Relaxed structures from a DFT study of Re on Al's site in AlF3 (R-3c)

They can include metastable forms and reference structures, such as a clean host or a free molecule. Learned potentials proposed many of the starting structures, and made any amorphous part.

A periodic cell (Al15F48Re, charge +3, atomic moments summing to 1 μB), relaxed in r2SCAN with forces of up to 0.16 eV/Å left:
64
Lattice="-4.884 -8.4593 0 -9.768 0 0 -4.884 -2.8198 -8.323" pbc="T T T"
F -11.101 -8.187 -7.363
F -6.897 -5.534 -7.36
F -11.29 -3.209 -7.352
F -14.302 -9.89 -7.277
F -16.06 -8.043 -7.279
F -13.58 -7.44 -7.273
F -6.414 -2.919 -7.265
F -9.098 -9.951 -7.246
F -8.747 -7.402 -7.23
F -11.789 -5.653 -7.225
F -13.796 -4.034 -7.231
F -8.767 -3.881 -7.226
Al -14.649 -8.459 -6.24
Al -9.817 -8.285 -6.116
Al -12.031 -4.277 -6.12
Al -7.436 -4.342 -6.134
F -10.778 -9.537 -5.281
F -5.88 -4.569 -5.282
F -12.634 -2.812 -5.28
F -15.711 -9.484 -5.206
F -13.235 -8.866 -5.202
F -15.004 -7.031 -5.203
F -10.402 -6.946 -5.189
F -8.312 -5.515 -5.19
F -10.586 -4.431 -5.177
F -8.402 -8.755 -5.144
F -13.144 -5.266 -5.145
F -7.753 -2.898 -5.139
Al -14.65 -5.639 -4.163
Al -9.766 -5.64 -4.162
Al -12.207 -1.41 -4.163
Al -7.324 -1.41 -4.163
F -11.778 -8.381 -3.186
F -6.387 -6.012 -3.18
F -11.13 -2.525 -3.182
F -8.946 -6.849 -3.147
F -11.219 -5.764 -3.135
F -9.13 -4.333 -3.136
F -4.527 -4.248 -3.123
F -6.296 -2.413 -3.124
F -3.82 -1.796 -3.12
F -6.898 -8.467 -3.046
F -13.652 -6.709 -3.044
F -8.753 -1.742 -3.044
Al -7.5 -7.002 -2.206
Al -12.096 -6.937 -2.191
Al -9.714 -2.993 -2.209
Al -4.882 -2.82 -2.085
F -13.119 -8.359 -1.06
F -10.765 -7.398 -1.099
F -5.736 -7.245 -1.094
F -7.743 -5.626 -1.1
F -10.785 -3.878 -1.095
F -5.951 -3.839 -1.052
F -10.435 -1.328 -1.079
F -8.241 -8.07 -0.973
F -12.635 -5.745 -0.966
F -3.471 -3.237 -1.047
F -8.43 -3.092 -0.962
F -5.229 -1.389 -1.048
Al -12.208 -4.23 -0.001
Al -7.324 -4.23 -0.001
Re -9.767 -0.001 -0.003
Al -4.882 0 -0.001

A periodic cell (Al15F48Re, charge +3, net moment 1 μB), relaxed in HSE06 with forces of up to 0.29 eV/Å left:
64
Lattice="-4.884 -8.4593 0 -9.768 0 0 -4.884 -2.8198 -8.323" pbc="T T T"
F -11.094 -8.177 -7.361
F -6.909 -5.531 -7.359
F -11.288 -3.221 -7.354
F -9.11 -9.967 -7.267
F -14.314 -9.89 -7.278
F -16.054 -8.032 -7.28
F -13.575 -7.455 -7.278
F -6.384 -2.928 -7.27
F -8.737 -7.412 -7.223
F -11.803 -5.652 -7.222
F -13.808 -4.027 -7.246
F -8.758 -3.868 -7.224
Al -14.649 -8.46 -6.24
Al -9.82 -8.275 -6.11
Al -7.443 -4.35 -6.126
Al -12.029 -4.276 -6.116
F -10.785 -9.524 -5.285
F -5.887 -4.581 -5.284
F -12.621 -2.811 -5.282
F -15.717 -9.469 -5.202
F -13.241 -8.878 -5.201
F -14.992 -7.031 -5.202
F -10.399 -6.941 -5.188
F -8.32 -5.517 -5.19
F -10.59 -4.436 -5.175
F -8.411 -8.766 -5.146
F -13.147 -5.253 -5.142
F -7.737 -2.899 -5.142
Al -14.65 -5.64 -4.163
Al -9.766 -5.639 -4.162
Al -12.208 -1.41 -4.163
Al -7.324 -1.41 -4.163
F -11.794 -8.381 -3.184
F -6.385 -6.026 -3.184
F -11.12 -2.513 -3.179
F -8.942 -6.843 -3.15
F -11.212 -5.762 -3.135
F -9.132 -4.338 -3.137
F -4.54 -4.249 -3.123
F -6.29 -2.402 -3.124
F -3.815 -1.81 -3.124
F -6.911 -8.468 -3.043
F -13.645 -6.699 -3.042
F -8.746 -1.755 -3.041
Al -7.502 -7.003 -2.209
Al -12.088 -6.929 -2.2
Al -9.712 -3.003 -2.215
Al -4.883 -2.82 -2.086
F -13.149 -8.352 -1.056
F -10.774 -7.411 -1.101
F -5.724 -7.253 -1.08
F -7.728 -5.628 -1.104
F -10.794 -3.867 -1.102
F -10.421 -1.311 -1.058
F -8.244 -8.059 -0.972
F -12.622 -5.748 -0.966
F -5.957 -3.824 -1.047
F -3.478 -3.247 -1.045
F -8.437 -3.103 -0.964
F -5.217 -1.389 -1.047
Al -12.208 -4.23 -0.001
Al -7.324 -4.23 -0.001
Re -9.766 -0.001 -0.003
Al -4.882 0 -0.001

A periodic cell (Al15F48Re, charge +2, net moment 2 μB), relaxed in HSE06 with forces of up to 0.44 eV/Å left:
64
Lattice="-4.884 -8.4593 0 -9.768 0 0 -4.884 -2.8198 -8.323" pbc="T T T"
F -14.294 -9.885 -7.28
F -11.125 -8.16 -7.343
F -16.063 -8.054 -7.279
F -13.594 -7.438 -7.28
F -6.907 -5.558 -7.342
F -11.27 -3.203 -7.345
F -9.181 -9.889 -7.21
F -8.738 -7.391 -7.236
F -11.794 -5.656 -7.236
F -13.738 -4.025 -7.215
F -8.765 -3.874 -7.234
F -6.381 -3.01 -7.219
Al -14.65 -8.459 -6.241
Al -9.794 -8.341 -6.154
Al -12.093 -4.265 -6.156
Al -7.412 -4.312 -6.155
F -10.789 -9.529 -5.259
F -5.885 -4.581 -5.261
F -12.624 -2.808 -5.26
F -15.702 -9.484 -5.204
F -13.236 -8.86 -5.205
F -15.01 -7.036 -5.203
F -10.321 -6.984 -5.192
F -8.322 -5.447 -5.19
F -10.654 -4.484 -5.191
F -8.387 -8.762 -5.142
F -13.159 -5.272 -5.141
F -7.748 -2.883 -5.143
Al -14.65 -5.64 -4.163
Al -9.766 -5.639 -4.163
Al -12.208 -1.41 -4.162
Al -7.324 -1.41 -4.163
F -11.783 -8.396 -3.183
F -6.372 -6.007 -3.184
F -11.145 -2.517 -3.183
F -6.908 -8.47 -3.066
F -8.878 -6.794 -3.135
F -13.646 -6.699 -3.065
F -11.21 -5.831 -3.135
F -9.211 -4.294 -3.133
F -4.521 -4.243 -3.122
F -6.295 -2.419 -3.12
F -8.743 -1.75 -3.066
F -3.829 -1.796 -3.121
Al -12.119 -6.966 -2.171
Al -7.44 -7.014 -2.17
Al -9.738 -2.937 -2.17
Al -4.882 -2.82 -2.084
F -13.15 -8.27 -1.109
F -10.766 -7.405 -1.091
F -5.793 -7.255 -1.112
F -7.737 -5.623 -1.09
F -10.793 -3.888 -1.089
F -10.351 -1.39 -1.112
F -8.262 -8.075 -0.981
F -12.625 -5.722 -0.983
F -5.937 -3.841 -1.046
F -3.469 -3.225 -1.047
F -8.405 -3.12 -0.983
F -5.237 -1.394 -1.046
Al -12.208 -4.23 -0.001
Al -7.324 -4.23 -0.001
Re -9.767 -0.006 -0.002
Al -4.882 0 -0.001

A periodic cell (Al15F48Re, charge +1, net moment 3 μB), relaxed in HSE06:
64
Lattice="-4.884 -8.4593 0 -9.768 0 0 -4.884 -2.8198 -8.323" pbc="T T T"
F -14.277 -9.882 -7.276
F -16.069 -8.071 -7.275
F -11.146 -8.148 -7.331
F -13.606 -7.425 -7.277
F -6.907 -5.581 -7.331
F -11.248 -3.193 -7.332
F -9.181 -9.809 -7.21
F -8.739 -7.358 -7.241
F -11.767 -5.672 -7.239
F -13.668 -4.062 -7.212
F -8.793 -3.891 -7.239
F -6.45 -3.05 -7.213
Al -14.65 -8.459 -6.242
Al -9.773 -8.381 -6.187
Al -12.136 -4.262 -6.187
Al -7.387 -4.275 -6.187
F -5.881 -4.58 -5.251
F -12.626 -2.805 -5.25
F -15.692 -9.491 -5.205
F -10.79 -9.533 -5.249
F -13.234 -8.847 -5.206
F -15.021 -7.041 -5.205
F -10.272 -7.009 -5.196
F -8.325 -5.392 -5.194
F -10.7 -4.515 -5.195
F -8.369 -8.754 -5.133
F -13.161 -5.29 -5.132
F -7.764 -2.872 -5.134
Al -14.65 -5.64 -4.163
Al -9.766 -5.64 -4.163
Al -12.208 -1.41 -4.163
Al -7.324 -1.41 -4.163
F -11.768 -8.407 -3.191
F -6.37 -5.989 -3.193
F -11.162 -2.525 -3.192
F -6.906 -8.474 -3.075
F -8.832 -6.764 -3.131
F -13.65 -6.699 -3.075
F -11.207 -5.887 -3.131
F -9.26 -4.27 -3.129
F -4.511 -4.239 -3.121
F -6.297 -2.432 -3.119
F -3.84 -1.788 -3.121
F -8.742 -1.747 -3.077
Al -12.144 -7.004 -2.138
Al -7.395 -7.017 -2.138
Al -9.758 -2.898 -2.138
Al -4.882 -2.82 -2.084
F -13.082 -8.229 -1.112
F -10.739 -7.388 -1.086
F -5.864 -7.217 -1.113
F -7.765 -5.608 -1.086
F -10.792 -3.921 -1.085
F -3.463 -3.208 -1.051
F -10.35 -1.471 -1.115
F -8.283 -8.087 -0.993
F -12.625 -5.698 -0.995
F -5.926 -3.854 -1.049
F -8.386 -3.131 -0.995
F -5.255 -1.397 -1.05
Al -12.208 -4.23 -0.001
Al -7.324 -4.23 -0.001
Re -9.766 0 -0.001
Al -4.882 0 -0.001

A periodic cell (Al15F48Re, net moment 2 μB), relaxed in HSE06:
64
Lattice="-4.884 -8.4593 0 -9.768 0 0 -4.884 -2.8198 -8.323" pbc="T T T"
F -14.266 -9.881 -7.272
F -16.072 -8.081 -7.27
F -11.156 -8.141 -7.326
F -13.612 -7.418 -7.274
F -6.91 -5.594 -7.325
F -11.237 -3.185 -7.324
F -9.142 -9.766 -7.184
F -8.74 -7.332 -7.242
F -11.745 -5.684 -7.24
F -13.647 -4.098 -7.167
F -8.826 -3.909 -7.238
F -6.527 -3.029 -7.176
Al -14.649 -8.46 -6.243
Al -9.759 -8.411 -6.209
Al -12.165 -4.262 -6.205
Al -7.372 -4.244 -6.21
F -15.686 -9.494 -5.207
F -10.791 -9.54 -5.245
F -13.234 -8.843 -5.211
F -15.024 -7.045 -5.208
F -10.242 -7.023 -5.201
F -8.328 -5.36 -5.198
F -5.877 -4.581 -5.244
F -10.724 -4.533 -5.197
F -12.624 -2.803 -5.239
F -8.36 -8.74 -5.113
F -13.149 -5.308 -5.108
F -7.79 -2.876 -5.1
Al -14.65 -5.64 -4.163
Al -9.766 -5.639 -4.162
Al -12.208 -1.41 -4.163
Al -7.324 -1.41 -4.163
F -11.741 -8.403 -3.225
F -6.383 -5.971 -3.218
F -11.172 -2.54 -3.212
F -6.907 -8.476 -3.087
F -13.655 -6.698 -3.081
F -8.808 -6.747 -3.128
F -11.204 -5.919 -3.128
F -9.289 -4.256 -3.124
F -4.508 -4.235 -3.118
F -6.297 -2.437 -3.115
F -3.846 -1.785 -3.118
F -8.741 -1.739 -3.08
Al -12.16 -7.036 -2.115
Al -7.366 -7.017 -2.12
Al -9.773 -2.867 -2.117
Al -4.882 -2.819 -2.082
F -5.884 -7.181 -1.159
F -13.004 -8.25 -1.15
F -10.706 -7.37 -1.087
F -7.786 -5.595 -1.085
F -10.792 -3.947 -1.083
F -5.92 -3.861 -1.052
F -3.46 -3.198 -1.055
F -10.39 -1.513 -1.141
F -5.266 -1.399 -1.054
F -8.294 -8.095 -1.001
F -12.622 -5.685 -1.001
F -8.376 -3.139 -1
Al -12.208 -4.23 -0.001
Al -7.324 -4.23 -0.001
Re -9.766 -0.001 -0.003
Al -4.882 0 -0.001

A periodic cell (Al15F48Re, charge -1, net moment 1 μB), relaxed in HSE06:
64
Lattice="-4.884 -8.4593 0 -9.768 0 0 -4.884 -2.8198 -8.323" pbc="T T T"
F -14.261 -9.887 -7.267
F -16.075 -8.091 -7.268
F -11.161 -8.14 -7.326
F -13.612 -7.419 -7.271
F -6.905 -5.609 -7.325
F -11.227 -3.189 -7.329
F -9.057 -9.698 -7.182
F -8.74 -7.285 -7.243
F -11.701 -5.712 -7.241
F -13.63 -4.225 -7.176
F -8.856 -3.937 -7.242
F -6.606 -3.01 -7.182
Al -14.648 -8.464 -6.25
Al -9.74 -8.432 -6.236
Al -12.19 -4.27 -6.235
Al -7.361 -4.231 -6.235
F -10.789 -9.55 -5.253
F -5.869 -4.581 -5.252
F -12.63 -2.801 -5.254
F -15.683 -9.493 -5.212
F -13.235 -8.847 -5.217
F -15.019 -7.049 -5.217
F -10.224 -7.037 -5.206
F -8.326 -5.346 -5.204
F -10.739 -4.549 -5.206
F -8.353 -8.721 -5.082
F -13.133 -5.323 -5.079
F -7.802 -2.884 -5.082
Al -14.648 -5.644 -4.168
Al -9.764 -5.644 -4.168
Al -12.206 -1.414 -4.168
Al -7.322 -1.415 -4.168
F -11.725 -8.404 -3.253
F -6.395 -5.965 -3.256
F -11.174 -2.567 -3.253
F -6.897 -8.487 -3.081
F -13.658 -6.708 -3.083
F -8.788 -6.739 -3.129
F -11.201 -5.942 -3.131
F -9.304 -4.251 -3.129
F -4.509 -4.239 -3.118
F -6.292 -2.441 -3.119
F -3.845 -1.795 -3.123
F -8.739 -1.738 -3.082
Al -12.166 -7.057 -2.1
Al -7.338 -7.018 -2.1
Al -9.787 -2.856 -2.099
Al -4.88 -2.824 -2.085
F -12.921 -8.278 -1.153
F -5.898 -7.063 -1.159
F -10.471 -1.591 -1.154
F -10.671 -7.351 -1.093
F -7.826 -5.576 -1.094
F -10.788 -4.003 -1.092
F -5.915 -3.869 -1.064
F -3.453 -3.197 -1.067
F -5.267 -1.401 -1.068
F -8.3 -8.099 -1.006
F -12.623 -5.68 -1.01
F -8.366 -3.149 -1.009
Al -12.206 -4.234 -0.006
Al -7.322 -4.234 -0.006
Re -9.762 -0.007 -0.005
Al -4.88 -0.005 -0.006

A periodic cell (Al15F48Re, charge -2, net moment 4 μB), relaxed in HSE06 with forces of up to 0.20 eV/Å left:
64
Lattice="-4.884 -8.4593 0 -9.768 0 0 -4.884 -2.8198 -8.323" pbc="T T T"
Al -12.243 -7.085 -8.308
Al -7.346 -7.077 -8.311
Al -9.805 -2.865 -8.315
F -14.251 -9.905 -7.275
F -16.095 -8.12 -7.251
F -13.674 -7.427 -7.259
F -8.753 -7.388 -7.254
F -6.952 -5.658 -7.287
F -11.228 -3.185 -7.288
F -11.26 -8.122 -7.207
F -11.769 -5.72 -7.247
F -13.664 -4.093 -7.233
F -8.853 -3.952 -7.245
F -6.512 -3.093 -7.157
F -9.221 -9.893 -7.079
Al -9.773 -8.519 -6.25
Al -12.298 -4.276 -6.286
Al -14.677 -8.502 -6.238
Al -7.346 -4.228 -6.237
F -15.701 -9.586 -5.245
F -10.832 -9.569 -5.205
F -13.268 -8.86 -5.193
F -15.064 -7.105 -5.183
F -10.175 -7.077 -5.201
F -8.346 -5.324 -5.202
F -10.803 -4.606 -5.223
F -5.911 -4.624 -5.202
F -12.654 -2.873 -5.188
F -8.383 -8.794 -5.13
F -13.208 -5.353 -5.118
F -7.84 -2.884 -5.086
Al -9.766 -5.652 -4.178
Al -2.489 -1.468 -4.195
Al -7.345 -1.436 -4.157
Al -4.902 -5.678 -4.143
F -6.992 -8.515 -3.244
F -11.71 -8.444 -3.24
F -11.183 -5.986 -3.154
F -6.376 -5.997 -3.209
F -11.21 -2.523 -3.168
F -13.592 -6.73 -3.133
F -8.765 -6.696 -3.108
F -4.52 -4.258 -3.103
F -9.377 -4.222 -3.128
F -6.334 -2.489 -3.122
F -3.896 -1.828 -3.111
F -8.761 -1.732 -3.067
Al -12.129 -7.087 -2.101
Al -4.925 -2.852 -2.069
Al -9.806 -2.816 -2.056
Al -7.307 -7.127 -2.05
F -12.904 -8.263 -1.135
F -8.444 -8.226 -1.08
F -10.669 -7.366 -1.078
F -12.449 -5.661 -1.054
F -10.359 -1.491 -1.06
F -7.814 -5.637 -1.03
F -10.802 -3.906 -1.032
F -6.003 -3.806 -1.044
F -8.399 -3.19 -1.011
F -3.502 -3.223 -1.036
F -5.351 -1.443 -1.045
F -5.035 -6.003 -0.885
Re -5.342 -7.895 -0.742

A periodic cell (Al15F48Re, charge +4), relaxed in HSE06 with forces of up to 0.27 eV/Å left:
64
Lattice="-4.884 -8.4593 0 -9.768 0 0 -4.884 -2.8198 -8.323" pbc="T T T"
F -11.068 -8.185 -7.372
F -6.912 -5.495 -7.372
F -11.319 -3.241 -7.374
F -8.947 -10.073 -7.299
F -14.346 -9.897 -7.279
F -16.047 -8.005 -7.28
F -13.559 -7.478 -7.281
F -14.017 -4.132 -7.304
F -6.341 -2.712 -7.304
F -8.734 -7.425 -7.211
F -11.828 -5.641 -7.21
F -8.736 -3.854 -7.211
Al -14.65 -8.459 -6.24
Al -9.838 -8.228 -6.079
Al -7.488 -4.408 -6.08
Al -11.972 -4.282 -6.08
F -10.783 -9.52 -5.302
F -5.896 -4.58 -5.302
F -12.618 -2.816 -5.304
F -15.734 -9.451 -5.201
F -13.247 -8.902 -5.203
F -14.966 -7.023 -5.203
F -10.469 -6.906 -5.182
F -8.316 -5.616 -5.181
F -10.512 -4.396 -5.182
F -8.434 -8.762 -5.138
F -13.136 -5.229 -5.137
F -7.726 -2.925 -5.138
Al -14.65 -5.639 -4.163
Al -9.766 -5.639 -4.162
Al -12.208 -1.41 -4.162
Al -7.324 -1.41 -4.163
F -11.805 -8.355 -3.187
F -6.396 -6.05 -3.188
F -11.098 -2.517 -3.187
F -9.02 -6.882 -3.143
F -11.215 -5.663 -3.145
F -9.062 -4.372 -3.143
F -4.565 -4.257 -3.122
F -6.284 -2.377 -3.123
F -3.798 -1.828 -3.125
F -6.915 -8.463 -3.022
F -13.636 -6.699 -3.023
F -8.748 -1.758 -3.023
Al -7.559 -6.997 -2.245
Al -12.044 -6.871 -2.246
Al -9.694 -3.05 -2.245
Al -4.882 -2.82 -2.086
F -10.795 -7.425 -1.115
F -7.703 -5.638 -1.115
F -10.797 -3.854 -1.114
F -13.191 -8.566 -1.023
F -8.213 -8.039 -0.952
F -5.513 -7.147 -1.022
F -12.62 -5.785 -0.953
F -5.972 -3.801 -1.044
F -3.485 -3.274 -1.046
F -8.463 -3.094 -0.953
F -5.185 -1.382 -1.047
F -10.584 -1.206 -1.026
Al -12.208 -4.23 -0.001
Al -7.324 -4.23 -0.001
Re -9.768 -0.002 -0.003
Al -4.882 0 -0.001

A periodic cell (Al15F48Re, charge -2), relaxed in HSE06 with forces of up to 0.36 eV/Å left:
64
Lattice="-4.884 -8.4593 0 -9.768 0 0 -4.884 -2.8198 -8.323" pbc="T T T"
F -11.267 -3.189 -7.357
F -14.296 -9.904 -7.271
F -16.114 -8.11 -7.267
F -13.668 -7.458 -7.309
F -8.76 -7.316 -7.254
F -11.853 -5.69 -7.288
F -6.932 -5.618 -7.317
F -8.876 -3.931 -7.258
F -11.22 -8.094 -7.217
F -13.735 -4.042 -7.248
F -9.151 -9.749 -7.128
F -6.55 -3.055 -7.109
Al -14.684 -8.487 -6.256
Al -12.3 -4.241 -6.289
Al -9.769 -8.434 -6.211
Al -7.407 -4.235 -6.227
F -8.398 -5.335 -5.255
F -10.816 -9.567 -5.226
F -15.703 -9.526 -5.219
F -13.263 -8.847 -5.217
F -15.064 -7.069 -5.246
F -10.271 -7.044 -5.223
F -13.273 -5.274 -5.157
F -10.834 -4.594 -5.249
F -5.99 -4.632 -5.159
F -12.651 -2.793 -5.244
F -8.375 -8.726 -5.092
F -7.858 -2.87 -5.088
Al -9.781 -5.671 -4.155
Al -7.348 -1.417 -4.162
Al -2.472 -1.408 -4.152
Al -4.941 -5.688 -4.141
F -11.715 -8.424 -3.25
F -13.592 -6.726 -3.213
F -8.866 -6.69 -3.154
F -11.262 -5.899 -3.161
F -9.366 -4.2 -3.188
F -11.217 -2.554 -3.205
F -6.92 -8.546 -3.09
F -6.322 -6.159 -3.141
F -4.552 -4.267 -3.1
F -6.338 -2.476 -3.122
F -3.902 -1.826 -3.142
F -8.758 -1.724 -3.071
Al -12.169 -7.031 -2.143
Al -9.803 -2.858 -2.104
Al -4.915 -2.84 -2.084
Al -6.788 -7.278 -1.674
F -13.041 -8.186 -1.238
F -10.728 -7.366 -1.099
F -10.8 -3.977 -1.074
F -8.374 -3.268 -1.072
F -3.476 -3.189 -1.065
F -10.371 -1.606 -1.066
F -5.327 -1.419 -1.078
F -8.371 -8.16 -1.026
F -5.175 -6.295 -0.995
F -7.655 -5.742 -0.996
F -12.557 -5.647 -1.045
F -5.937 -3.828 -1.023
Re -5.095 -8.21 -0.23
Al -9.788 -8.469 -0.041
Al -7.337 -4.298 -0.013
Al -2.46 -4.235 -0.008

A periodic cell (Al15F48Re, charge -2, net moment 2 μB), relaxed in HSE06 with forces of up to 0.26 eV/Å left:
64
Lattice="-4.884 -8.4593 0 -9.768 0 0 -4.884 -2.8198 -8.323" pbc="T T T"
Al -12.204 -7.112 -8.3
F -14.278 -9.906 -7.302
F -16.101 -8.117 -7.278
F -13.66 -7.439 -7.27
F -11.77 -5.706 -7.269
F -6.941 -5.626 -7.326
F -8.907 -3.974 -7.257
F -11.246 -3.177 -7.282
F -6.679 -3.03 -7.332
F -8.735 -7.348 -7.24
F -13.645 -4.043 -7.234
F -11.235 -8.1 -7.142
F -9.027 -9.869 -6.977
Al -14.685 -8.497 -6.256
Al -12.279 -4.271 -6.275
Al -7.386 -4.218 -6.286
Al -9.717 -8.509 -6.227
F -15.702 -9.575 -5.251
F -5.926 -4.574 -5.269
F -10.814 -9.582 -5.212
F -13.277 -8.859 -5.203
F -15.091 -7.079 -5.229
F -10.151 -7.082 -5.17
F -13.232 -5.339 -5.17
F -8.328 -5.316 -5.219
F -10.793 -4.635 -5.213
F -12.624 -2.879 -5.15
F -7.822 -2.864 -5.149
F -8.363 -8.737 -5.046
Al -4.927 -5.648 -4.192
Al -12.237 -1.457 -4.17
Al -7.345 -1.431 -4.169
Al -9.718 -5.675 -4.149
F -6.923 -8.533 -3.204
F -11.741 -8.445 -3.234
F -13.594 -6.666 -3.218
F -6.323 -6.004 -3.179
F -8.691 -6.679 -3.089
F -11.151 -5.994 -3.134
F -9.353 -4.22 -3.139
F -4.525 -4.233 -3.145
F -11.192 -2.517 -3.14
F -6.341 -2.494 -3.135
F -8.752 -1.756 -3.077
F -3.892 -1.812 -3.099
Al -12.204 -7.044 -2.153
Al -4.926 -2.85 -2.081
Al -7.157 -7.203 -1.97
Al -9.783 -2.836 -2.046
F -13.223 -8.148 -1.325
F -8.514 -8.207 -1.114
F -10.837 -7.435 -1.052
F -12.507 -5.627 -1.096
F -3.492 -3.202 -1.052
F -7.738 -5.686 -0.989
F -10.787 -3.951 -1.047
F -5.955 -3.851 -1.047
F -8.359 -3.233 -1.027
F -10.318 -1.577 -0.964
F -5.392 -1.461 -1.048
F -5.057 -6.121 -0.688
Re -5.369 -8.012 -0.492
Al -2.463 -4.25 -0.01
Al -4.958 -0.047 -0.014

A periodic cell (Al15F48Re, charge -3, net moment 1 μB), relaxed in HSE06 with forces of up to 0.25 eV/Å left:
64
Lattice="-4.884 -8.4593 0 -9.768 0 0 -4.884 -2.8198 -8.323" pbc="T T T"
Al -12.198 -7.019 -8.259
Al -7.355 -7.048 -8.296
Al -9.813 -2.812 -8.272
Re -19.221 -11.069 -7.918
F -17.773 -9.771 -7.395
F -11.161 -8.125 -7.305
F -16.019 -8.022 -7.278
F -13.574 -7.535 -7.261
F -8.784 -7.491 -7.332
F -11.868 -5.602 -7.256
F -8.763 -3.875 -7.26
F -11.194 -3.223 -7.328
F -14.275 -9.888 -7.207
F -7.047 -5.659 -7.222
F -6.405 -3.141 -7.197
F -14.274 -5.164 -7.134
Al -12.914 -4.129 -6.579
Al -9.645 -8.971 -6.536
Al -14.658 -8.447 -6.214
Al -7.341 -4.218 -6.193
F -10.834 -9.551 -5.204
F -15.7 -9.452 -5.181
F -8.433 -8.867 -5.165
F -15.031 -7.023 -5.191
F -10.154 -7.022 -5.176
F -10.657 -4.486 -5.174
F -13.262 -8.803 -5.149
F -8.265 -5.278 -5.12
F -5.92 -4.505 -5.115
F -12.585 -2.854 -5.108
F -7.8 -2.81 -5.135
F -13.188 -5.195 -5.026
Al -9.817 -5.608 -4.238
Al -2.477 -1.435 -4.173
Al -12.205 -9.848 -4.148
Al -4.879 -5.612 -4.146
F -11.717 -8.408 -3.192
F -7.032 -8.437 -3.155
F -6.379 -5.953 -3.226
F -13.65 -6.703 -3.096
F -8.806 -6.64 -3.074
F -11.216 -5.93 -3.123
F -6.323 -2.456 -3.086
F -11.187 -2.405 -3.094
F -3.889 -1.781 -3.085
F -8.724 -1.707 -3.079
F -9.378 -4.185 -3.043
F -4.526 -4.24 -3.02
Al -12.148 -7.016 -2.11
Al -7.369 -6.997 -2.09
Al -9.778 -2.751 -2.011
Al -4.899 -2.8 -2.044
F -5.94 -7.215 -1.215
F -12.97 -8.196 -1.15
F -10.694 -7.308 -1.059
F -12.59 -5.565 -1.126
F -7.768 -5.55 -1.066
F -10.236 -1.366 -1.052
F -5.29 -1.365 -1.068
F -8.358 -8.063 -0.984
F -10.818 -3.833 -0.999
F -5.896 -3.827 -0.989
F -8.315 -3.156 -1.043
F -3.479 -3.136 -1.005

A periodic cell (Al15F48Re, charge +4), relaxed in DD-RSH-CAM with forces of up to 0.39 eV/Å left:
64
Lattice="-4.884 -8.4593 0 -9.768 0 0 -4.884 -2.8198 -8.323" pbc="T T T"
F -10.989 -8.091 -7.402
F -7.032 -5.473 -7.402
F -11.277 -3.357 -7.402
F -8.985 -10.081 -7.322
F -14.524 -9.895 -7.287
F -15.955 -7.853 -7.288
F -13.472 -7.633 -7.29
F -14.002 -4.095 -7.323
F -6.31 -2.742 -7.326
F -8.65 -7.515 -7.163
F -11.949 -5.669 -7.162
F -8.7 -3.735 -7.163
Al -14.65 -8.459 -6.242
Al -9.829 -8.228 -6.078
Al -7.493 -4.401 -6.078
Al -11.973 -4.292 -6.077
F -10.87 -9.439 -5.345
F -5.924 -4.697 -5.345
F -12.501 -2.784 -5.346
F -15.825 -9.295 -5.205
F -13.338 -9.06 -5.206
F -14.785 -7.022 -5.207
F -10.391 -6.911 -5.179
F -8.352 -5.545 -5.178
F -10.552 -4.462 -5.178
F -8.523 -8.851 -5.093
F -13.168 -5.107 -5.091
F -7.605 -2.957 -5.094
Al -14.65 -5.64 -4.163
Al -9.766 -5.64 -4.163
Al -12.208 -1.41 -4.163
Al -7.324 -1.41 -4.162
F -11.927 -8.322 -3.232
F -6.364 -6.171 -3.234
F -11.008 -2.428 -3.233
F -8.979 -6.817 -3.147
F -11.18 -5.734 -3.147
F -9.141 -4.369 -3.147
F -4.747 -4.257 -3.118
F -6.194 -2.221 -3.12
F -3.706 -1.985 -3.121
F -7.03 -8.496 -2.979
F -13.607 -6.582 -2.98
F -8.662 -1.841 -2.981
Al -7.558 -6.988 -2.248
Al -12.038 -6.879 -2.247
Al -9.703 -3.053 -2.248
Al -4.882 -2.82 -2.083
F -10.831 -7.543 -1.162
F -7.584 -5.609 -1.163
F -10.882 -3.764 -1.162
F -13.219 -8.539 -1
F -5.528 -7.183 -1.002
F -6.06 -3.647 -1.036
F -3.576 -3.426 -1.038
F -5.008 -1.385 -1.038
F -10.549 -1.198 -1.002
F -8.255 -7.922 -0.923
F -12.498 -5.806 -0.924
F -8.544 -3.188 -0.923
Re -14.648 -8.456 -0.001
Al -12.208 -4.23 -0.001
Al -7.324 -4.23 -0.001
Al -4.882 0 -0.001
